Calculations on LiAg2Cd (No. 225) with DFT (PBEsol) yield a bulk modulus of 74 GPa.
With PET-OMat-S (machine-learned potential), we obtain for LuPtCu4 (No. 216) a bulk modulus of 136 GPa.
With SevenNet-l3i5 (machine-learned potential), we obtain for Zr7P4O8 (No. 2) a bulk modulus of 113 GPa.
Calculations on TaNbP2 (No. 44) with PET-OMAD-S (machine-learned potential) yield a bulk modulus of 187 GPa.
Calculations on BaSrZr2O6 (No. 225) with rigid-ion Morse (force field) yield a bulk modulus of 181 GPa.
With DFT-LDA, we obtain for Y3InN4 (No. 221) (using the Sc3InN4 cell parameters) a bulk modulus of 378 GPa.
With PBE+D3, we obtain for ZnGeN2 (No. 160) a bulk modulus of 146 GPa.
As measured, LiCl (Fm-3m) has a bulk modulus of 29.8 GPa. With PET-MAD-S 1.6 (machine-learned potential), we obtain for B1 LiCl a bulk modulus of 35 GPa.
As measured, ZrSiS (P4/nmm) has a bulk modulus of 141 GPa (tetragonal PbFCl-type, high-pressure synchrotron XRD). With PET-OMat-S (machine-learned potential), we obtain for ZrSiS (P4/nmm) a bulk modulus of 130 GPa.
With DFT (PBE), we obtain for Cs2WI6 (No. 225) a bulk modulus of 8 GPa.
With SevenNet-l3i5 (machine-learned potential), we obtain for CrFeB2 (No. 109) a bulk modulus of 256 GPa.
Calculations on Al2AsP (No. 115) with SevenNet-0+D3(BJ) (machine-learned potential) yield a bulk modulus of 87 GPa.
With PET-OMat-S (machine-learned potential), we obtain for PtRuGeSi (No. 4) a bulk modulus of 185 GPa.
With SevenNet-0 (machine-learned potential), we obtain for Ba2SiN2Cl2 (C2/m) a bulk modulus of 27 GPa.
In the lab, Fe0.8Ni0.2 (alloy, ε (hcp), P63/mmc) shows a bulk modulus of 171.8 GPa (high-pressure phase, extrapolated to zero pressure, diamond-anvil XRD). With EAM (force field), we obtain for Fe4Ni (Fmmm) a bulk modulus of 181 GPa.
Calculations on HfSi2Ge3 (No. 8) with PET-OMAD-S (machine-learned potential) yield a bulk modulus of 69 GPa.